Crystal & Symmetry & Method & Result & measured \\
\hline
LiBeBr3 & Cmc2_1 & GGA-PBE & magnetic moment per atom 0.00 μB/atom & - \\
CaCO3 & P4_1 & HSE06 hybrid DFT & theoretical E_g (direct) 6.82 eV & - \\
CeB2C2 & P4/mbm & GGA-PBE & maximum on-site magnetic moment 0.56 μB; magnetization 0.14 T; absolute DOS spin polarization at E_F 64 %; energy of the lowest non-ferromagnetic order relative to the ferromagnetic state 4 meV per magnetic atom & ordered moment 1.5 μB (for Ce, 4.7 K, neutron powder diffraction) \\
TlAgS & Cmme & optB86b-vdW & magnetic moment per atom 0.00 μB/atom & - \\